[Stillinger-Weber (force field)] Cd3Hg3S5Se in Cm, #8: Voigt–Reuss–Hill shear modulus = 30.77 GPa, polycrystalline Young's modulus (Hill) = 79.23 GPa
[PBEsol] MgZnSe2 in P3m1, #156, (0001)-plane biaxial strain: +1.6%: out-of-plane strain normal to (0001) = -1.223 %
[r²SCAN+D3(BJ)] RbAu5 in P6/mmm, #191: heat of formation = -0.19 eV/atom
[PBEsol+D3(BJ)] germanium(IV) oxide in C2/c, #15, (001)-plane biaxial strain: +1%: electron effective mass = 0.56 m0
[HSE06@PBE] yttrium orthoniobate in P21/c, #14, under biaxial strain of -1.5% in the (100) plane, other dimensions fixed: calculated band gap Eg = 4.23 eV; vs expt.: unstrained YNbO4 (C2/c): band gap 4.4 eV (transmittance)
[PBE] R8 germanium, (0001)-plane biaxial strain: +2%: out-of-plane strain normal to (0001) = -1.173 %
[rSCAN] zirconium diarsenide in Pnma, #62, +4.5% shear, axes [100] and [010]: density of states within about 0.4 eV of the Fermi energy = 0.173 states/eV per atom
[r2SCAN] niobium-three-tin in Pm-3m, #221, under 6 GPa pressure: density of states within about 0.2 eV of the Fermi energy = 0.918 states/eV per atom, avg. Fermi velocity vF = 3.152 10⁵ m/s
[LDA] SnPbBr4 in P2/m, #10, +1.8% shear, axes [010] and [001]: electron effective mass = 0.37 m0
[PBEsol] GaAl2N3 in Immm, #71, uniaxial strain ε = +0.8% along [100]: a = 2.929 angstrom, b lattice parameter = 4.091 angstrom, lattice constant c = 8.727 angstrom, crystal density = 5.263 g cm⁻³, average nearest-neighbor distance = 2.033 angstrom, shortest N–neighbor distance in the first coordination shell = 2.027 angstrom
[GW (G0W0@PBE)] MgZnO2 in P-4m2, #115: calculated smallest valence-to-conduction band gap at the same k-point = 3.919 eV; vs expt.: MgZnO2 (alloy, P63mc): band gap 4.5 eV (film)
[PBE] Mn2HgS3 in Imm2, #44, spin polarization neglected: density of states within about 0.4 eV of the Fermi energy = 0.841 states/eV per atom, ΔE vs. FM start = 658.9 meV per Mn atom
[LDA] 4H-ZnS in P63mc: ΔE (vs. R3m phase) = 0.02 meV per atom
[r2SCAN] YSc2InN4 in R3m, #160, (0001)-plane biaxial strain: -2.4%: electron effective mass = 0.41 m0
[PBEsol] Zr2GeSiO8 in I-4, #82, (001)-plane biaxial strain: -2%: strain energy Es = 12.50 meV per atom, average in-plane normal stress (+ tensile, − compressive) = -10.08 GPa
[r2SCAN] Fe3Co5 in Pmm2, #25, uniaxial strain ε = +1.5% along [001]: total magnetic moment per atom = 2.25 μB/atom
[optB88-vdW] PtSTe in P3m1, #156, under 1 GPa pressure: density of states within about 0.2 eV of the Fermi energy = 0.262 states/eV per atom, avg. Fermi velocity vF = 4.627 10⁵ m/s
[PBEsol] Cs2AuCuO4 in Amm2: calculated band gap Eg = 0.68 eV
[GFN1-xTB (tight binding)] Ti3NbN4 in P4/mmm, #123 (remark: without LO-TO splitting): top zone-centre optical mode = 458 1/cm
[SevenNet-l3i5 (machine-learned potential)] VMoC in P3m1, #156: B0 = 203 GPa
[PBE] V3MoO6 in R3, +2.4% uniaxial strain along [0001] (remark: doubtful): cell volume per atom = 10.1 Å3/atom
[PBE] RbCa2Nb3O10 in P4/mmm: a = 3.936 angstrom, lattice constant c = 15.24 angstrom, crystal density = 4.250 g cm⁻³, average nearest-neighbor distance = 2.076 angstrom; vs expt.: a = 3.859, c = 14.911 Å (Dion-Jacobson)
[PET-OMat-S (machine-learned potential)] CsCl-type IrGa: cell volume per atom = 14.3 Å3/atom; vs expt.: volume 13.55 Å³/atom (diffraction)
[PBE] rocksalt hafnium(IV) carbide, uniaxial strain ε = +1% along [001]: crystal density = 12.53 g cm⁻³, average nearest-neighbor distance = 2.320 angstrom, shortest Hf–neighbor distance in the first coordination shell = 2.320 angstrom, largest Hf–ligand distance in the first coordination shell = 2.347 angstrom, mean lateral strain ε_lat = -0.165 %; vs expt.: unstrained HfC (rocksalt, Fm-3m): density 12.3 g/cm³ (298 K)
[PET-MAD-S 1.6 (machine-learned potential)] CdZnSSe in Pmm2, #25, under uniaxial strain of +1.6% in the [001] direction, other dimensions fixed (remark: without LO-TO splitting): top zone-centre optical mode = 270 1/cm
[mBJ] Ga3AlSb4 in Pmm2, #25: hole effective mass mh* harmonically averaged over directions = 0.184 m0
[PBEsol] ZrVN2 in P4/mmm: density of states within about 0.2 eV of the Fermi energy = 0.734 states/eV per atom, avg. Fermi velocity vF = 4.223 10⁵ m/s, spin polarization near the Fermi level = 33.62 %, Voigt–Reuss–Hill shear modulus = 156.2 GPa, polycrystalline Young's modulus (Hill) = 389.1 GPa, c11 = 470.9 GPa
[PBE] SnSi5Ge6 in Pm, #6, +1.8% shear, axes [010] and [100]: strain energy Es = 1.217 meV per atom, τ = 0.937 GPa
[PBE] MgTi2P2O10 in P21/c, #14: hole effective mass mh* harmonically averaged over directions = 2.760 m0
[PBEsol] In3AlP3As in P3m1, #156, under uniaxial strain of +1.5% in the [0001] direction, other dimensions fixed: calculated smallest valence-to-conduction band gap at the same k-point = 0.413 eV
[PBEsol] NiAgCu in P3m1: density of states within about 0.2 eV of the Fermi energy = 0.628 states/eV per atom, spin polarization near the Fermi level = -18.92 %, maximum local spin moment = 0.198 Bohr magnetons
[PBEsol] CoCu3Al8 in C2, #5, (001)-plane biaxial strain: +1%: density of states within about 0.4 eV of the Fermi energy = 0.399 states/eV per atom, strain energy Es = 1.253 meV per atom, average in-plane normal stress (+ tensile, − compressive) = 1.415 GPa